{"formula": "AlNbCN", "sg": "P4/mmm, no. 123", "xc": "GGA-PBEsol", "average volume per atom [A^3/atom]": 10.0}
{"formula": "CaTiSeO6", "sg": "P-31c", "xc": "r²SCAN", "average volume per atom [A^3/atom]": 12.0}
{"formula": "UBi2O6", "sg": "P-3m1, no. 164", "xc": "PET-MAD-S 1.6+D3(BJ) (machine-learned potential)", "average volume per atom [A^3/atom]": 13.7}
{"formula": "CaCuAsF", "sg": "P4/nmm, no. 129", "xc": "HSE", "average volume per atom [A^3/atom]": 16.6}
{"formula": "CsSbN2", "sg": "Fd-3m, no. 227", "case": "at 1 GPa", "xc": "MACE-MPA-0 (machine-learned potential)", "average volume per atom [A^3/atom]": 22.4}
{"formula": "Y3Ru2Zn4", "sg": "C2/m, no. 12", "case": "(001) biaxial strain, ε = +1%", "xc": "GGA-PBEsol", "average volume per atom [A^3/atom]": 18.8}
{"formula": "TiCr2AlC2", "sg": "P63/mmc, no. 194", "case": "+2% strain applied along the [0001] axis", "xc": "MACE-MPA-0 (machine-learned potential)", "average volume per atom [A^3/atom]": 10.8}
{"formula": "Hf2C3", "sg": "Cmcm, no. 63", "xc": "MS-PBEl", "average volume per atom [A^3/atom]": 11.4}
{"formula": "CoPdSi", "sg": "P4/nmm, no. 129", "xc": "MS-B86bl", "average volume per atom [A^3/atom]": 13.4}
{"formula": "BaLaNiRuO6", "sg": "I-4, no. 82", "xc": "GGA-PBEsol", "remark": "doubtful: a missing or small moment may come from starting with too little spin, or none", "average volume per atom [A^3/atom]": 12.1}
{"formula": "BaAl2Ga2O7", "sg": "P63/m, no. 176", "case": "at 1.5 GPa", "xc": "HSE", "average volume per atom [A^3/atom]": 12.1}
{"formula": "Cd2GeO4", "sg": "Pbam, no. 55", "xc": "optPBE-vdW", "average volume per atom [A^3/atom]": 12.1, "experiment": "Cd2GeO4 (Pnma): volume = 13.54 Å³/atom (diffraction)"}
{"formula": "H8Mn3P2O12", "sg": "P21/c, no. 14", "xc": "r2SCAN+rVV10", "remark": "not the ground state", "average volume per atom [A^3/atom]": 9.1}
{"formula": "Ta8In", "sg": "I4/mmm", "xc": "GGA-PBEsol", "average volume per atom [A^3/atom]": 18.1}
{"formula": "ordered BeBr1.5I0.5", "sg": "Cm, no. 8", "xc": "PBEsol+D3(BJ)", "average volume per atom [A^3/atom]": 26.4}
{"formula": "Sc4RuCo", "sg": "I422, no. 97", "case": "at 4 GPa", "xc": "PET-OMat-S (machine-learned potential)", "average volume per atom [A^3/atom]": 18.6}
{"formula": "AgLiIn2Te4", "sg": "Aem2, no. 39", "xc": "GGA-PBEsol", "average volume per atom [A^3/atom]": 32.7}
{"formula": "V5Si", "sg": "Cmmm, no. 65", "xc": "PET-MAD-S 1.6 (machine-learned potential)", "average volume per atom [A^3/atom]": 13.2}
{"formula": "BaIr2Ga5", "sg": "Immm", "xc": "vdW-DF-cx", "average volume per atom [A^3/atom]": 19.6}
{"formula": "BaSr2Ti3O9", "sg": "P4/mmm", "case": "-0.5% biaxial strain in the (100) plane", "xc": "rigid-ion Morse (force field)", "average volume per atom [A^3/atom]": 12.3}
{"formula": "FeCo7", "sg": "Fm-3m", "xc": "CHGNet 0.3.0 (machine-learned potential)", "average volume per atom [A^3/atom]": 10.9}
{"formula": "CdBH5", "sg": "C2/c, no. 15", "case": "(001) biaxial strain, ε = -1%", "xc": "GGA-PBEsol", "average volume per atom [A^3/atom]": 9.4}
{"formula": "NiAg2CuIn2", "sg": "P3m1, no. 156", "xc": "SOGGA", "average volume per atom [A^3/atom]": 15.9}
{"formula": "AlIn2GaP3Sb", "sg": "Pm, no. 6", "case": "(001) biaxial strain, ε = +0.8%", "xc": "SevenNet-l3i5 (machine-learned potential)", "average volume per atom [A^3/atom]": 25.9}
{"formula": "In5Al3P4Sb4", "sg": "R3m, no. 160", "xc": "HSE03", "average volume per atom [A^3/atom]": 28.1}
{"formula": "SnO", "sg": "Pmn21, no. 31", "case": "(100) biaxial strain, ε = -1.5%", "xc": "HSE06+D3(BJ)", "average volume per atom [A^3/atom]": 17.6, "experiment": "unstrained SnO (P4/nmm): volume = 17.46 Å³/atom (diffraction)"}
{"formula": "Mg2CdZnTe4", "sg": "Cm", "xc": "GGA-PBEsol", "average volume per atom [A^3/atom]": 32.0}
{"formula": "AuIn2", "sg": "I4/mcm", "xc": "HSE", "average volume per atom [A^3/atom]": 22.3, "experiment": "AuIn2 (Fm-3m): volume = 22.91 Å³/atom (diffraction)"}
{"formula": "Ti2MoAl3", "sg": "Cmmm, no. 65", "xc": "mBEEF", "average volume per atom [A^3/atom]": 15.4}
{"formula": "Ge4SSe2Te", "sg": "P2/m, no. 10", "case": "at 1.5 GPa", "xc": "GGA-PBEsol", "average volume per atom [A^3/atom]": 21.5}
{"formula": "Au3Mg", "sg": "I4/mmm", "case": "+2% uniaxial strain along [001]", "xc": "r²SCAN", "average volume per atom [A^3/atom]": 17.3, "experiment": "unstrained Au3Mg (Cmcm): volume = 16.92 Å³/atom (diffraction)"}
{"formula": "Ti5Mo4", "sg": "P-3m1, no. 164", "xc": "r²SCAN", "average volume per atom [A^3/atom]": 16.1}